{"formula": "tetragonal Ru5CoNi2", "sg": "I4/mmm, no. 139", "xc": "DFT-PBEsol", "remark": "doubtful", "density of states within about 0.2 eV of the Fermi level [states/eV per atom]": 1.166}
{"formula": "tetragonal Mo8Ni", "sg": "I4/mmm, no. 139", "xc": "DFT (LDA)", "density of states within about 0.2 eV of the Fermi level [states/eV per atom]": 1.087}
{"formula": "orthorhombic VCrB2", "sg": "Amm2, no. 38", "case": "lattice parameters set to TiVB2 values", "xc": "DFT-r2SCAN", "density of states within about 0.2 eV of the Fermi level [states/eV per atom]": 0.600, "mean Fermi velocity [10⁵ m/s]": 3.150}
{"formula": "Sc4Ag2MgAl", "sg": "R-3m", "case": "+2.25% uniaxial strain along [11-20], other dimensions held", "xc": "DFT-r2SCAN", "density of states within about 0.2 eV of the Fermi level [states/eV per atom]": 0.841, "energy relative to the unstrained cell [meV/atom]": 4.258, "uniaxial stress, positive in tension [GPa]": 2.887}
{"formula": "orthorhombic Fe2Co3PtNi2", "sg": "Pmm2, no. 25", "xc": "DFT-r2SCAN", "density of states within about 0.2 eV of the Fermi level [states/eV per atom]": 0.573, "spin polarisation near the Fermi level [%]": -50.00, "shear modulus (Hill average) [GPa]": 83.20, "Young's modulus (Hill average) [GPa]": 220.5, "largest spin moment on one atom [μB]": 3.137, "Poisson's ratio (Hill average)": 0.325}
{"formula": "BaSmPt4", "sg": "F-43m", "xc": "DFT-PBEsol", "density of states within about 0.2 eV of the Fermi level [states/eV per atom]": 3.156, "spin polarisation near the Fermi level [%]": 79.20, "largest spin moment on one atom [μB]": 5.450}
{"formula": "tetragonal Pt3Ni4Cu", "sg": "I4/mmm, no. 139", "case": "under an applied pressure of 15 GPa", "xc": "DFT-HSE06", "density of states within about 0.2 eV of the Fermi level [states/eV per atom]": 0.397, "spin polarisation near the Fermi level [%]": -36.46, "largest spin moment on one atom [μB]": 0.958}
{"formula": "InB3NP3", "sg": "Pm", "case": "at 12 GPa", "xc": "LAK", "density of states within about 0.2 eV of the Fermi level [states/eV per atom]": 0.213}
{"formula": "AgBi3As2Te2", "sg": "P-4m2", "xc": "revTPSS", "density of states within about 0.2 eV of the Fermi level [states/eV per atom]": 0.331}
{"formula": "orthorhombic GdCu2", "sg": "Imma, no. 74", "case": "(001)-plane biaxial strain: +3%", "xc": "DFT-HSE06", "density of states within about 0.2 eV of the Fermi level [states/eV per atom]": 0.544, "spin polarisation near the Fermi level [%]": 10.44, "largest spin moment on one atom [μB]": 7.176}
{"formula": "SrCaFeGeO6", "sg": "F-43m", "xc": "LDA (VWN)", "density of states within about 0.2 eV of the Fermi level [states/eV per atom]": 0.353, "spin polarisation near the Fermi level [%]": -46.40, "largest spin moment on one atom [μB]": 2.772}
{"formula": "hexagonal ZrVS2Se2", "sg": "P-6m2, no. 187", "case": "lattice parameters set to MoVS2Se2 values", "xc": "rMS-RPBEl", "density of states within about 0.2 eV of the Fermi level [states/eV per atom]": 0.464, "spin polarisation near the Fermi level [%]": -21.49, "largest spin moment on one atom [μB]": 0.970}
{"formula": "cubic IrRu7", "sg": "Fm-3m, no. 225", "xc": "LAK", "density of states within about 0.2 eV of the Fermi level [states/eV per atom]": 0.960}
{"formula": "IrCoZn6", "sg": "Pmm2", "xc": "optB86b-vdW", "density of states within about 0.2 eV of the Fermi level [states/eV per atom]": 0.455}
{"formula": "hexagonal PuSi2", "sg": "P6/mmm, no. 191", "xc": "WC+SOC", "remark": "not the ground state", "density of states within about 0.2 eV of the Fermi level [states/eV per atom]": 1.771, "mean Fermi velocity [10⁵ m/s]": 1.001, "largest spin moment on one atom [μB]": 4.185}
{"formula": "hexagonal Ti4GaC2Se", "sg": "P-6m2, no. 187", "xc": "SG4", "density of states within about 0.2 eV of the Fermi level [states/eV per atom]": 0.263}
{"formula": "cubic VMnFeZn", "sg": "F-43m, no. 216", "xc": "MS-PBEl", "remark": "doubtful", "density of states within about 0.2 eV of the Fermi level [states/eV per atom]": 0.716, "mean Fermi velocity [10⁵ m/s]": 1.916, "spin polarisation near the Fermi level [%]": -88.01, "largest spin moment on one atom [μB]": 2.813}
{"formula": "Pt4GeTe5", "sg": "R-3m", "case": "-1.2% biaxial strain in the (11-20) plane", "xc": "DFT-PBEsol", "density of states within about 0.2 eV of the Fermi level [states/eV per atom]": 0.469, "energy relative to the unstrained cell [meV/atom]": 3.273, "mean in-plane stress, positive in tension [GPa]": -2.031}
{"formula": "In4SbSe3", "sg": "I4/mmm", "case": "+0.5% biaxial strain in the (001) plane", "xc": "DFT-PBEsol", "density of states within about 0.2 eV of the Fermi level [states/eV per atom]": 0.362, "energy relative to the unstrained cell [meV/atom]": 0.394, "mean in-plane stress, positive in tension [GPa]": 0.591}
{"formula": "SrLaFe2O5", "sg": "P4/mmm", "xc": "DFT-r2SCAN", "density of states within about 0.2 eV of the Fermi level [states/eV per atom]": 0.229, "spin polarisation near the Fermi level [%]": -61.52, "largest spin moment on one atom [μB]": 3.713}
{"formula": "hexagonal Al2MoC2", "sg": "P-6m2, no. 187", "xc": "DFT-PBEsol", "density of states within about 0.2 eV of the Fermi level [states/eV per atom]": 0.432}
{"formula": "orthorhombic Ta2SnSe4", "sg": "Imm2, no. 44", "case": "(100)-plane biaxial strain: +1.2%", "xc": "SOGGA", "density of states within about 0.2 eV of the Fermi level [states/eV per atom]": 0.383}
{"formula": "orthorhombic VFe", "sg": "Imma, no. 74", "xc": "DFT-PBEsol", "density of states within about 0.2 eV of the Fermi level [states/eV per atom]": 1.165, "mean Fermi velocity [10⁵ m/s]": 2.478, "spin polarisation near the Fermi level [%]": 26.82, "shear modulus (Hill average) [GPa]": 84.38, "Young's modulus (Hill average) [GPa]": 220.9, "largest spin moment on one atom [μB]": 0.986, "experimental value": "VFe (Pm-3m): ordered moment = 0.9 μB (for Fe, ordered alloy, sublattice average, slight atomic disorder, neutron diffraction); VFe (Pm-3m): shear modulus = 65.6 GPa (ultrasonic pulse-echo)"}
{"formula": "monoclinic Y2CoIr2Ni", "sg": "C2/m, no. 12", "xc": "HISS", "density of states within about 0.2 eV of the Fermi level [states/eV per atom]": 0.488}
{"formula": "B2 RuGa", "sg": "Pm-3m", "case": "-1.5% biaxial strain in the (001) plane", "xc": "DFT-PBEsol", "density of states within about 0.2 eV of the Fermi level [states/eV per atom]": 0.848, "mean Fermi velocity [10⁵ m/s]": 5.014, "energy relative to the unstrained cell [meV/atom]": 6.402, "mean in-plane stress, positive in tension [GPa]": -4.957}
{"formula": "tetragonal Y4Hf3", "sg": "I4/mmm, no. 139", "xc": "DFT-HSE06", "remark": "doubtful: it relaxed to a cell whose proportions differ from the given one's by over 8%", "density of states within about 0.2 eV of the Fermi level [states/eV per atom]": 0.974}
{"formula": "tetragonal Ba2Mg4GaSn3", "sg": "P-4m2, no. 115", "case": "+1.5% uniaxial strain parallel to [001]", "xc": "r2SCAN+rVV10", "density of states within about 0.2 eV of the Fermi level [states/eV per atom]": 0.344}
{"formula": "orthorhombic ordered Al0.5Ga0.5", "sg": "Amm2, no. 38", "xc": "MGGAC", "density of states within about 0.2 eV of the Fermi level [states/eV per atom]": 0.320}
{"formula": "hexagonal ε-NbN", "xc": "DFT (LDA)", "density of states within about 0.2 eV of the Fermi level [states/eV per atom]": 0.644}
{"formula": "TiV2W", "sg": "Immm", "xc": "DFT-r2SCAN", "density of states within about 0.2 eV of the Fermi level [states/eV per atom]": 1.279, "mean Fermi velocity [10⁵ m/s]": 3.198, "shear modulus (Hill average) [GPa]": 67.73, "Young's modulus (Hill average) [GPa]": 181.5, "Poisson's ratio (Hill average)": 0.340, "longitudinal speed of sound in a polycrystal [km/s]": 5.461}
{"formula": "tetragonal W5Cu", "sg": "P4/mmm, no. 123", "xc": "DFT-PBEsol", "density of states within about 0.2 eV of the Fermi level [states/eV per atom]": 0.603}
{"formula": "orthorhombic TiV2Co", "sg": "Immm, no. 71", "xc": "DFT-r2SCAN", "density of states within about 0.2 eV of the Fermi level [states/eV per atom]": 0.811, "mean Fermi velocity [10⁵ m/s]": 3.013, "shear modulus (Hill average) [GPa]": 75.94, "Young's modulus (Hill average) [GPa]": 201.4, "Poisson's ratio (Hill average)": 0.326, "longitudinal speed of sound in a polycrystal [km/s]": 6.664}